## Mg$_{3}$LuTi$_{2}$N$_{3}$O$_{3}$ in C2/m
SevenNet-0 (machine-learned potential) results
lowest ω$_{opt}$(Γ) (< 0 if imaginary): 137.9 1/cm

## C$_{11}$H$_{8}$BrN$_{3}$O in P-1, under an applied pressure of 1 GPa
r²SCAN+rVV10 results
remark: doubtful
average electron effective mass: 2.81 mₑ

## Fe$_{3}$N$_{2}$ in I4/mmm, alternating spin-up and spin-down (110) planes
PBEsol+SOC results
remark: doubtful: it includes the strain energy of another functional's geometry
ΔE relative to the FM-initialized calculation: 57.73 meV per Fe atom

## 1T-SiTe$_{2}$, -1.5% [11-20] uniaxial strain
BEEF-vdW results
near-Fermi-level density of states (DOS, window half-width ≈ 0.2 eV): 0.462 states/eV per atom
mean Fermi speed: 5.177 10⁵ m/s
strain-induced change in total energy: 0.823 meV per atom
uniaxial stress σ (positive in tension): -0.691 GPa

## MgCd$_{2}$HgTe$_{4}$ in P3m1
PBEsol results
average electron effective mass: 0.04 mₑ

## CF$_{4}$ phase II, under an applied pressure of 2 GPa
rev-vdW-DF2 results
volume: 11.0 Å³/atom
experimental value: CF4 (C2/c) at ambient pressure: volume = 13.32 Å³/atom (diffraction)

## Sn$_{2}$ZrS$_{4}$Te$_{2}$ in P-3m1, under an applied pressure of 2 GPa
rev-vdW-DF2 results
volume: 24.3 Å³/atom

## hexagonal Sb$_{2}$Te in P-3m1, under +4.5% shear between [11-20] and [1-100]
r²SCAN+D3(BJ) results
⟨d$_{NN}$⟩: 2.957 angstrom
minimum distance from Te to its nearest neighbors: 2.976 angstrom
longest center-to-vertex distance in the Te coordination polyhedron: 3.180 angstrom

## RuW$_{3}$Ni$_{2}$Ag$_{2}$Al$_{8}$ in Fmmm
BEEF-vdW results
ΔH$_{f}$: -0.15 eV/atom

## BaPdRhGe$_{2}$ in C2
v2-sregTM results
calculated band gap: 0.00 eV

## Na$_{4}$Ga$_{3}$Ge in Pmm2
SevenNet-0 (machine-learned potential) results
ΔH$_{f}$: -0.06 eV/atom

## gamma-Si$_{3}$N$_{4}$ in Fd-3m, -1.6% [110] uniaxial strain
GFN1-xTB (tight binding) results
reciprocal of the direction-averaged inverse hole effective mass: 0.958 mₑ
strain-induced change in total energy: 3.387 meV per atom
uniaxial stress σ (positive in tension): -7.582 GPa

## CeIrAl$_{4}$Sn$_{2}$ in P4/mmm
HSE12s results
calculated band gap: 0.00 eV

## ordered Sn$_{0.5}$Si$_{3.5}$C in Cm, (001)-plane biaxial strain: -1.6%
r2SCAN results
longest center-to-vertex distance in the Si coordination polyhedron: 2.533 angstrom
out-of-plane strain ε$_{⊥}$ for the (001) orientation: 0.923 %

## Au$_{3}$Ni$_{4}$Si in P4/mmm, under an applied pressure of 9 GPa
PBEsol+DMFT results
max. long-lived d moment (PM state): 0.334 μ_B
highest instantaneous on-site magnetic moment of the d electrons: 1.004 μ_B
QP mass enhancement: 1.922

## MgScCuZn in F-43m
SCAN results
near-Fermi-level density of states (DOS, window half-width ≈ 0.4 eV): 0.500 states/eV per atom